Calculations on KPb(CO3)2 [C2/c] with DFT (r2SCAN) yield an imaginary part of the dielectric constant due to interband transitions at 3 eV of 1.6 and an imaginary part of the dielectric constant due to interband transitions at 5 eV of 0.49.
With r2SCAN+U, we obtain for MgCoGe2O6 [P-1, no. 2] a 11 component of the elastic stiffness tensor in Voigt notation of 253 GPa, a 12 component of the elastic stiffness tensor in Voigt notation of 84.3 GPa, a 13 component of the elastic stiffness tensor in Voigt notation of 87.3 GPa, a 22 component of the elastic stiffness tensor in Voigt notation of 230 GPa, a 23 component of the elastic stiffness tensor in Voigt notation of 92.9 GPa and a 33 component of the elastic stiffness tensor in Voigt notation of 223 GPa.
Calculations on MgMnTi(PO4)3 [Cc] with r2SCAN+U yield a total magnetic moment per atom of 0.2 μB/atom.
Calculations on FeC2O4·2H2O [C2/c, no. 15] with r2SCAN+U+rVV10 yield a me* at 6° from [101] of 2.7 m₀, a conduction-band effective mass along b of 3.9 m₀ and a me* at 5° from [10−1] of 4.5 m₀.
With r2SCAN with spin–orbit coupling, we obtain for YPSe4 [P-1, no. 2] a spin splitting of the valence band of 0.00 meV, an α (VB spin splitting) of 0.00 eV Å, a SOC-induced conduction-band spin splitting of 0.00 meV and a conduction band spin splitting parameter αc of 0.00 eV Å.
Calculations on Mg30ZnFeO32 [P4/mmm] with r2SCAN+U yield an energy above hull (E_hull) of 5 meV per atom and a theoretical density of 3.79 g cm⁻³.
Calculations on IrPtBi4 [P2/m, no. 10] with r2SCAN+rVV10 yield a 46 component of the elastic stiffness tensor in Voigt notation of 12.9 GPa.
With DFT (r2SCAN), we obtain for Ti2MnCo5B2 [P4/mbm, no. 127] a total magnetic moment per atom of 0.5 μB/atom.
Calculations on LaInAl [P-6m2, no. 187] with DFT (r2SCAN) yield a minimum indium–aluminum bond distance d_min of 2.65 Å and a minimum lanthanum–indium bond distance d_min of 3.48 Å.
Calculations on AgGa2Al9 [P4/mmm] with DFT (r2SCAN) yield a spectral width of the hyperbolic regime of 0.00 eV and an average interband ε₂ between 800 and 2500 nm of 84.
With DFT (r2SCAN), we obtain for Sr2AuGe2Si [Fmmm] a strontium 4d density of states at the Fermi energy per eV per strontium atom of 0.16, a gold 5d density of states at the Fermi energy per eV per gold atom of 0.026, a germanium 4s density of states at the Fermi energy per eV per germanium atom of 0.001, a germanium 4p density of states at the Fermi energy per eV per germanium atom of 0.13 and a silicon 3p density of states at the Fermi energy per eV per silicon atom of 0.11.
Calculations on Co3Mn(PO4)4 [Pm, no. 6] with r2SCAN+U yield a minimum phosphorus–oxygen bond distance d_min of 1.52 Å, a minimum cobalt–oxygen bond distance d_min of 1.85 Å and a minimum manganese–oxygen bond distance d_min of 1.86 Å.
Calculations on Ta8Nb5 [P-1, no. 2] with DFT (r2SCAN) yield a calculated band-gap energy (incl. SOC) of 0.00 eV.
Calculations on UAsS [P4/nmm, no. 129] with DFT (r2SCAN) yield a G of 58.7 GPa, a Young's modulus of 143 GPa, a Poisson ratio of 0.22, a theoretical density of 8.91 g cm⁻³, a K of 85.6 GPa and an elastic anisotropy (universal index) of 0.19. Measurements on it find a density of 9.326 g/cm³ (PbFCl type, X-ray diffraction) and a bulk modulus of 105 GPa (high-pressure energy-dispersive X-ray diffraction).
With DFT (r2SCAN), we obtain for Fe2NiPt4Cu [P4mm, no. 99] an average Bader charge of Fe of 0.80 e, an average Bader charge of Ni of 0.45 e, an average Bader charge of Pt of -0.60 e and an average Bader charge of Cu of 0.37 e.
With DFT (r2SCAN), we obtain for Hf2Fe2Ge2C [C2/m, no. 12] a bare plasma frequency ωpl of 2.37 eV, a vF,rms of 3.34 ×10⁵ m/s, a ρλ of 31.6 ×10⁻¹⁶ Ω m², a minimum unscreened plasma frequency of 2.16 eV, a largest intraband plasma frequency of 2.74 eV and a best-axis ρλ of 25.0 ×10⁻¹⁶ Ω m².
Calculations on La5Rh2Pd2 [Cmce, no. 64] with DFT (r2SCAN) yield a density of electronic states at εF of 0.50 per eV per atom.
Calculations on MgUF6 [Fm-3m] with r2SCAN+U yield an average Bader charge of Mg of 1.81 e, an average Bader charge of U of 2.91 e and an average Bader charge of F of -0.79 e.
With DFT (r2SCAN), we obtain for ZrTi5C3 [C2/m, no. 12] a 11 component of the elastic stiffness tensor in Voigt notation of 341 GPa, a 12 component of the elastic stiffness tensor in Voigt notation of 89.7 GPa, a 13 component of the elastic stiffness tensor in Voigt notation of 137 GPa, a 22 component of the elastic stiffness tensor in Voigt notation of 357 GPa, a 23 component of the elastic stiffness tensor in Voigt notation of 92.9 GPa and a 33 component of the elastic stiffness tensor in Voigt notation of 332 GPa.
With r2SCAN+U+rVV10, we obtain for Cs2HgMnBr6 [Fm-3m, no. 225] an electron density-of-states effective mass of 0.20 m₀, an effective density of states in the conduction band at room temperature of 2.3e+18 cm⁻³, an E(next same-spin CB) − E(lowest CB) of 1.73 eV, a mh* of 0.50 m₀, a density-of-states mass md* for holes of 1.2 m₀ and a VB effective density of states at room temperature of 3.2e+19 cm⁻³.
With DFT (r2SCAN), we obtain for Rb3CdPb4 [Pmmn, no. 59] a Rb 4p orbital occupancy per atom of 6.0, a centre of gravity of the occupied Rb 4p states with respect to the Fermi energy of -13.26 eV, a Cd 4d orbital occupancy per atom of 10, a centre of gravity of the occupied Cd 4d states with respect to the Fermi energy of -9.55 eV, a Pb 6s orbital occupancy per atom of 1.8 and a centre of gravity of the occupied Pb 6s states with respect to the Fermi energy of -8.67 eV.
With DFT (r2SCAN), we obtain for ScTiGa2 [P4/mmm, no. 123] an average interband ε₂ between 800 and 2500 nm of 23.
With DFT (r2SCAN), we obtain for V2WCr6 [R-3, no. 148] an average volume per atom of 13 Å³ per atom.
Calculations on CuAuF5 [P-1, no. 2] with DFT (r2SCAN) yield a zz component of the Cu electric-field-gradient tensor in its principal axis system of 23.0 ×10²¹ V/m², a quadrupole asymmetry parameter for copper of 0.30, a magnitude of CQ(Cu) of 122 MHz and a highest nuclear quadrupole resonance frequency of copper of 62.1 MHz.